* Na4BaAs2 (space group R-3m), +1% biaxial strain in the (10-10) plane: HLE16 hole mass (harmonic mean over directions) 0.547 m_e
* fluorite-type AuIn2, +5.4% shear deformation between [001] and [110]: r²SCAN calculated band gap 0.00 eV; vs experiment: unstrained AuIn2 (Fm-3m): band gap 0 eV (a metal, no gap)